{"compound": "Sc2NbGa3", "space_group": "Cmmm", "method": "r2SCAN", "mean atomic volume [Å³ per atom]": 17.6}
{"compound": "BaCu2Si", "space_group": "P63/mmc", "method": "r2SCAN", "mean atomic volume [Å³ per atom]": 21.2}
{"compound": "MgZrPdAu", "space_group": "F-43m", "method": "r2SCAN", "mean atomic volume [Å³ per atom]": 18.0}
{"compound": "Ga2GeS4", "space_group": "Cccm", "method": "r2SCAN", "mean atomic volume [Å³ per atom]": 21.1}
{"compound": "SrNi2(AsO4)2·2H2O", "space_group": "C2/m, no. 12", "method": "r2SCAN+U", "mean atomic volume [Å³ per atom]": 10.3}
{"compound": "C14H20N2S2", "space_group": "P-1, no. 2", "method": "r2SCAN+rVV10", "mean atomic volume [Å³ per atom]": 8.9}
{"compound": "AcMnO4", "space_group": "I41/amd, no. 141", "method": "r2SCAN+U", "mean atomic volume [Å³ per atom]": 16.0}
{"compound": "C18H16O6", "space_group": "P-1", "method": "r2SCAN+rVV10", "mean atomic volume [Å³ per atom]": 9.1, "measured": "volume = 9.57 Å³/atom (223 K, diffraction)"}
{"compound": "C2H6NaO3PSe", "space_group": "P21/c, no. 14", "method": "r2SCAN+rVV10", "mean atomic volume [Å³ per atom]": 11.2, "measured": "volume = 12.17 Å³/atom (233 K, diffraction)"}
{"compound": "YPd7Ga2", "space_group": "I4/mmm", "method": "r2SCAN", "mean atomic volume [Å³ per atom]": 16.6}
{"compound": "Ba3Ga2Si3", "space_group": "Cmcm, no. 63", "method": "r2SCAN", "mean atomic volume [Å³ per atom]": 27.7}
{"compound": "CaYAl", "space_group": "P63/mmc", "method": "r2SCAN", "mean atomic volume [Å³ per atom]": 27.5}
{"compound": "Ni2RhCuN", "space_group": "P4/mmm, no. 123", "method": "r2SCAN", "mean atomic volume [Å³ per atom]": 11.0}
{"compound": "Ni9GaAl2", "space_group": "P4/mmm, no. 123", "method": "r2SCAN", "mean atomic volume [Å³ per atom]": 11.0}
{"compound": "MnRhPdGa", "space_group": "I-4m2", "method": "r2SCAN", "mean atomic volume [Å³ per atom]": 14.1}
{"compound": "La3Mg3In8", "space_group": "Immm", "method": "r2SCAN", "mean atomic volume [Å³ per atom]": 26.3}
{"compound": "Cs2Ce2PaS6", "space_group": "C2/m, no. 12", "method": "r2SCAN+rVV10", "mean atomic volume [Å³ per atom]": 33.5}
{"compound": "La5Au2Ge2", "space_group": "Cmce, no. 64", "method": "r2SCAN", "mean atomic volume [Å³ per atom]": 29.0}
{"compound": "SrIr2SiAs", "space_group": "I4mm, no. 107", "method": "r2SCAN", "mean atomic volume [Å³ per atom]": 18.5}
{"compound": "Ti4Sn2C", "space_group": "I4/mmm", "method": "r2SCAN", "mean atomic volume [Å³ per atom]": 17.4}
{"compound": "Zr4ZnP", "space_group": "P4/mcc, no. 124", "method": "r2SCAN", "mean atomic volume [Å³ per atom]": 19.2}
{"compound": "GaSn2Sb", "space_group": "I-42d, no. 122", "method": "r2SCAN+rVV10", "mean atomic volume [Å³ per atom]": 31.9}
{"compound": "LiCu5Br6", "space_group": "P3m1, no. 156", "method": "r2SCAN+rVV10", "mean atomic volume [Å³ per atom]": 22.0}
{"compound": "Pd5Au2Sn", "space_group": "I4/mmm", "method": "r2SCAN", "mean atomic volume [Å³ per atom]": 16.1}